Calculated properties

[PBEsol] ordered Mg0.5Zn0.5GeO2 [Cm, #8]: mean atomic volume = 12.8 Å³/atom
[r2SCAN] SnGeO2 [R-3m]: mean atomic volume = 14.7 Å³/atom
[PBEsol] HfSi2GeO8 [P-1, #2]: mean atomic volume = 9.3 Å³/atom
[PBEsol] In2GaAl3N6 [Cm], -1.5% biaxial strain in the (001) plane: mean atomic volume = 11.9 Å³/atom
[PBE+D3(BJ)] ordered MoS0.25Se1.75 [Pm, #6]: mean atomic volume = 19.4 Å³/atom
[MACE-MPA-0 (machine-learned potential)] ordered Mg0.875Zn0.125O [Cmmm, #65]: mean atomic volume = 9.7 Å³/atom
[PET-OMat-S (machine-learned potential)] CoPt2Ni [R-3m, #166]: mean atomic volume = 13.5 Å³/atom
[CHGNet 0.3.0 (machine-learned potential)] CuRh2Se4 [Fd-3m, #227], +0.5% (110) biaxial strain: mean atomic volume = 20.1 Å³/atom
[GFN1-xTB (tight binding)] rock salt indium mononitride [Fm-3m, #225], at 3 GPa: mean atomic volume = 14.0 Å³/atom [experiment: InN (P63mc) at ambient pressure: volume = 15.39 Å³/atom (diffraction)]
[MACE-MPA-0 (machine-learned potential)] Sr2Mn2O5 [Pbam, #55], +1.5% (010) biaxial strain (remark: not the ground state): mean atomic volume = 13.5 Å³/atom [experiment: unstrained Sr2Mn2O5 (Pbam): volume = 12.58 Å³/atom (diffraction)]
[SevenNet-0 (machine-learned potential)] Ba3TaTi2O9 [P4/mmm, #123], at 9 GPa: mean atomic volume = 12.9 Å³/atom
[PBE+D3(BJ)] ZrSnS4 [P2/m, #10], at 0.5 GPa: mean atomic volume = 21.8 Å³/atom
[PET-OMat-S+D3(BJ) (machine-learned potential)] MgGeSb2 [Pna21]: mean atomic volume = 31.2 Å³/atom
[r2SCAN] CoAg [R-3m]: mean atomic volume = 14.4 Å³/atom
[MS2] Mo6CoCu [Pm-3, #200]: mean atomic volume = 14.3 Å³/atom
[PBE] InAg7O4 [C2/m], at 10 GPa: mean atomic volume = 16.2 Å³/atom